First-principles data

Compound  Symmetry  Case  Method  Volume per atom [Å³ per atom]  experiment
Sn2LaNbO6  C2/m  -  MACE-MPA-0 (machine-learned potential)  16.1  -
IrPdSi₂  No. 31  -1.5% (001) biaxial strain  DFT-r2SCAN  14.3  -
TiNbV₂N₄  No. 156  -  PET-OMat-S (machine-learned potential)  11.2  -
Ti₃W₃Al₂C₄  No. 164  -1.5% (10-10) biaxial strain  PET-MAD-S 1.6 (machine-learned potential)  12.1  -
PbF₂  No. 225  -  DFT-r2SCAN  17.3  volume = 18.02 Å³/atom (diffraction)
Mg₄SnSiO₈  No. 216  -  MACE-MPA-0 (machine-learned potential)  10.8  -
CdHgSeTe  No. 156  -3% (0001) biaxial strain  PBE+SOC  32.0  -
CoIrNi₂Si₈  No. 166  -  DFT-PBEsol  13.4  -